In3Ga2N4As (space group R3m) | DFT-PBE | density 6.157 g cm⁻³ | average nearest-neighbor distance 2.140 Å | unit-cell edge length a 3.578 Å | c-axis lattice parameter 44.87 Å | average of the 4 shortest interatomic distances from the N site 2.165 Å
NaAgBr2 (space group P3m1) | PET-MAD-S 1.6 (machine-learned potential) | stiffness matrix element C44 13.38 GPa | polycrystalline Poisson's ratio ν (Hill average) 0.330 | isotropic aggregate V_P 3.150 km/s | isotropic aggregate V_S 1.588 km/s | Debye temperature from elastic constants 180.7 K
Na2LiInP2 (space group P-4m2) | PET-OMAD-S (machine-learned potential) (remark: without LO-TO splitting) | highest optical phonon frequency at Γ 374 cm⁻¹
boron nitride (space group P-6m2), +1.5% biaxial strain parallel to (0001) | rev-vdW-DF2 (remark: without LO-TO splitting) | highest optical phonon frequency at Γ 1264 cm⁻¹; vs measured: unstrained BN (hexagonal, AA' stacking, P63/mmc): highest zone-centre phonon = 1366 cm⁻¹ (Raman spectroscopy)
La4Ti3O12 (space group R-3) | DFT-PBE (remark: doubtful) | effective mass of electrons 1.99 m_e
tetragonal strontium titanate (space group I4/mcm), -2% biaxial strain parallel to (001) | MACE-MPA-0+D3(BJ) (machine-learned potential) | mean atomic volume 12 Å^3/atom; vs measured: unstrained SrTiO3 (I4/mcm): volume = 11.84 Å³/atom (diffraction)
ZrReS4 (space group P-6m2) | r2SCAN+rVV10 (remark: doubtful: it includes the strain energy of another functional's geometry) | ΔH_f -1.0 eV per atom
FeRu3PtNi3 (space group P-4m2) | DFT-PBE | mean atomic volume 13 Å^3/atom
In2AsBi (space group P-4m2), fixed In2AsSb cell | vdW-DF | D(E) averaged from about 0.2 eV below to about 0.2 eV above E_F 0.468 states/eV per atom | average v_F 8.980 10⁵ m/s
Cs2NaYF6 (space group Fm-3m) | DFT-r2SCAN | effective mass of electrons 0.46 m_e
NbW2Mo3C6 (space group P3m1), +4.5% [11-20] uniaxial strain | DFT-r2SCAN | mean atomic volume 11 Å^3/atom
body-centered cubic vanadium | rev-vdW-DF2 | D(E) averaged from about 0.2 eV below to about 0.2 eV above E_F 1.775 states/eV per atom | average v_F 3.979 10⁵ m/s